DFT results

Crystal & Space group & System & Method & Mean atomic volume [A^3/atom] & observed \\
\hline
LaCr$_3$ & I4/mmm & - & r2SCAN & 19 & - \\
Hg$_4$InAsSe$_4$ & R3m & - & r²SCAN+rVV10 & 29 & - \\
BaO & P4$_2$/mmc & - & r2SCAN & 26 & - \\
NiAuTe & C2/m & - & r2SCAN & 19 & - \\
Mn2FeOsO6 & R3 & - & r²SCAN+U & 11 & - \\
LaNiSb & P6$_3$/mmc & - & r2SCAN & 24 & - \\
SrNb2O5 & P2/m & - & r2SCAN & 13 & - \\
ZrWB$_4$ & P6/mmm & - & r2SCAN & 9 & - \\
SrNi3B3 & C2/m & - & r2SCAN & 13 & - \\
AlVBO$_4$ & P4$_1$22 & - & r²SCAN+U & 8 & - \\
AgTiVO$_5$ & P$\bar{1}$ & - & r2SCAN & 14 & - \\
GaTiIrO5 & Cc & - & r²SCAN+U & 11 & - \\
Mg$_2$HgNi$_3$O$_6$ & R$\bar{3}$m & - & r²SCAN+U & 10 & - \\
FeCo$_2$Si$_5$ & C2/m & no spin & r2SCAN & 12 & - \\
ScTi$_3$Sb$_4$ & P$\bar{3}$m1 & - & r²SCAN+rVV10 & 23 & - \\
Ga$_2$TiS$_5$ & P2$_1$/m & - & r²SCAN+rVV10 & 21 & - \\
CrFeGe & P-3m1 & - & r2SCAN & 13 & - \\
NiO & P6$_3$/mmc & - & r²SCAN+U & 9 & NiO (Fm-3m): volume 9.11 Å³/atom (diffraction) \\
Zr$_3$TaTc$_4$C$_4$ & Pma2 & - & r2SCAN & 13 & - \\
ZrRu2O6 & P63/mcm & - & r2SCAN & 11 & - \\
VWFe6 & P-6m2 & - & r2SCAN & 12 & - \\
AlSbO$_4$ & P$\bar{4}$2$_1$m & - & r2SCAN & 10 & - \\
Rb$_2$K$_2$ZrPo$_4$ & C2/c & - & r2SCAN & 48 & - \\
Rb3SmSb2 & Pccm & - & r²SCAN+rVV10 & 47 & - \\
Mg$_3$O$_2$(SeO$_3$) & P$\bar{1}$ & - & r²SCAN+rVV10 & 10 & - \\
Cu4GeO4 & P4/mmm & - & r2SCAN & 13 & - \\
full-Heusler Co$_2$CrGe & - & - & r²SCAN+rVV10 & 11 & - \\
Ag$_3$VO$_4$ & I$\bar{4}$3d & no spin & r2SCAN & 18 & Ag3VO4 (C2/c): volume 14.55 Å³/atom (153 K, diffraction) \\
BaIr$_5$B$_3$ & P4/nbm & - & r2SCAN & 16 & - \\
CsMnIrH$_6$ & P4/nmm & - & r2SCAN & 14 & - \\
Mg$_3$Te$_2$S & P4$_2$/mmc & - & r²SCAN+rVV10 & 36 & - \\
ZnHfN$_2$ & I$\bar{4}$2d & no spin & r2SCAN & 13 & - \\